crystal	symmetry	case	method	remark	result	measured
VCr$_2$	Fd$\bar{3}$m	-	PBEsol	-	formation energy from the elements 0.05 eV per atom	-
Hf$_3$ZrGa$_2$C$_2$	P3m1	-	PBEsol	-	compression modulus 146 GPa	-
La$_2$ZnSi	Pmc2$_1$	-	PBEsol	-	formation energy from the elements -0.51 eV per atom	-
Mg$_5$CdTeS$_2$Se$_3$	Pmm2	-	HSE06	-	V/N 20.9 Å3/atom	-
Hf$_2$N$_2$S	P$\bar{3}$m1	at 4 GPa	HSEsol	-	calculated smallest valence-to-conduction band gap at the same k-point 2.909 eV	-
Ni$_3$SeO$_5$	R3	-	TASK	doubtful: the cells may be in different spin or electronic states, so their differences needn't come from the stated change	calculated bandgap 0.00 eV	-
Lu$_2$Si$_2$Se$_7$	C2/m	-	r²SCAN	without LO-TO splitting	ω$_{max}$(Γ) 428 cm-1	-
Ni$_9$FeSn$_2$	Immm	-	PBEsol	-	alloy formation enthalpy from the I4/mmm parent compounds Ni$_3$Sn and Ni$_3$Fe 25.50 meV atom⁻¹; Poisson's ratio (Voigt–Reuss–Hill average) 0.336; longitudinal acoustic velocity (polycrystalline average) 5.518 km s⁻¹; polycrystalline transverse sound velocity 2.742 km s⁻¹; Debye temperature from elastic wave velocities 401.9 K	-
HfSn$_3$S$_5$Se$_3$	R3m	-	PBEsol	without LO-TO splitting	ω$_{max}$(Γ) 317 cm-1	-
AuCd	Pnma	on the lattice of AuGa	r²SCAN	without LO-TO splitting	ω$_{max}$(Γ) 198 cm-1	-
Al2Se3	Cc	-2% biaxial strain in the (001) plane	PBEsol	-	V/N 23.7 Å3/atom	unstrained Al2Se3 (Cc): volume 24.63 Å³/atom (diffraction)
MgHgS$_2$	P3m1	-	r²SCAN	-	min. optical phonon freq. at Γ (imag. as negative) 46.04 cm-1; lattice thermal conductivity at 300 K, averaged over x, y and z 3.633 W/m·K; 300 K lattice thermal conductivity (LTC) transverse to the c axis 4.519 W/m·K; lattice thermal conductivity parallel to c (300 K) 1.862 W/m·K; average κ$_L$ at 300 K (isotopically pure) 3.692 W/m·K	-
Cd$_3$Ir$_2$Ag	P4/mmm	-	LDA	without LO-TO splitting	ω$_{max}$(Γ) 197 cm-1	-
CsTlTiF$_6$	P312	-	PBEsol	doubtful	hole conductivity effective mass (directional harmonic mean) 4.957 m_0	-
MnPd$_2$Pb	Fm$\bar{3}$m	+2.4% (001) biaxial strain	HSE06	-	min. optical phonon freq. at Γ (imag. as negative) 78.75 cm-1	-
MgHgSi$_2$Sb$_4$	I$\bar{4}$	-	PBEsol	doubtful: the gap is so narrow that the bands may be inverted	CBM effective mass 0.03 m_0	-
Li$_2$Ni$_3$Si	R$\bar{3}$m	-	HSE06	-	compression modulus 115 GPa	-
MgHg$_5$S$_2$Te$_4$	P3m1	-	PBEsol	without LO-TO splitting	ω$_{max}$(Γ) 270 cm-1	-
Li3As	P63/mmc	-	BEEF-vdW	-	calculated bandgap 0.73 eV	-
Hf$_2$SnSe$_4$Te$_2$	P3m1	-	r²SCAN	doubtful: it includes the strain energy of another functional's geometry	formation energy from the elements -1.01 eV per atom	-
BiIn$_2$LaTe$_6$	Cm	-	optB88-vdW	doubtful: it includes the strain energy of another functional's geometry	formation energy from the elements -0.53 eV per atom	-
alpha-MgH2	P42/mnm	-	RPA@r2SCAN	-	formation energy from the elements -0.29 eV per atom	formation enthalpy -75.3 kJ/mol (rutile)
La2Ir2Ag	Immm	-	PET-OMat-S (machine-learned potential)	without LO-TO splitting	ω$_{max}$(Γ) 155 cm-1	-
InGaTe$_2$	P4/mmm	at 3 GPa	r²SCAN	-	phonon-limited in-plane resistivity ρ$_{ab}$ at 300 K 23.45 μΩ cm; ρ$_{ph}$(300 K) along c 21.63 μΩ cm; λ 0.787; 300 K electron mean free path 7.222 nm	-
ZrNbSi	Ima2	-	PBEsol	-	resistivity ρ at 300 K 28.2 μΩ cm	-
AlScN$_2$	C2/m	-3% (100) biaxial strain	RS-DDH	-	calculated bandgap 1.61 eV	-
CaNi$_2$AgZn$_2$	P$\bar{3}$m1	-	PBEsol	-	formation energy from the elements -0.12 eV per atom	-
La4O	Pm-3m	-	PBEsol	-	compression modulus 53 GPa	-
Ti2NiB2	P4/mbm	-	PBEsol	-	compression modulus 231 GPa	-
Lu$_2$Ti$_2$O$_7$	C2/m	+3% [001] uniaxial strain, lateral dimensions fixed	PBEsol	-	min. optical phonon freq. at Γ (imag. as negative) 98.41 cm-1	-
W$_3$V	P4/mmm	-	PBEsol	-	V/N 15.0 Å3/atom	-
AuC$_2$N$_3$	Cmcm	(001) biaxial strain, ε$_∥$ = +2.4%, ε$_⊥$ = 0	rVV10	-	E$_{strained}$ − E$_{unstrained}$ 1.882 meV atom⁻¹; mean in-plane normal stress in the tension-positive convention 0.814 GPa	-